Calculated properties

compound & space group & case & method & remark & atomic volume [Å³ per atom] & observed \\
\hline
orthorhombic HfTaC$_2$ & #59 & - & r2SCAN+SOC & - & 12 & - \\
orthorhombic IrRu$_2$ & #71 & - & HSE & - & 13 & - \\
TiTa2WN4 & P3m1 & - & rev-vdW-DF2 & - & 10 & - \\
TaNbAsP & Pc & +0.5% biaxial strain in the (010) plane & Hartree-Fock & - & 17 & - \\
tetragonal CoP & #109 & - & CHGNet 0.3.0 (machine-learned potential) & doubtful: it relaxed to a cell whose proportions differ from the given one's by over 8% & 12 & CoP (Pnma): volume = 11.66 Å³/atom (diffraction) \\
alpha-AlF$_3$ & #167 & - & vdW-DF & - & 12 & volume = 10.90 Å³/atom (diffraction) \\
rhombohedral Sr$_2$AgP & #166 & - & LDA & - & 30 & - \\
InSb-IV & Cmcm & +2.4% uniaxial strain along [001] & r2SCAN-L & - & 29 & unstrained InSb (F-43m): volume = 33.85 Å³/atom (diffraction) \\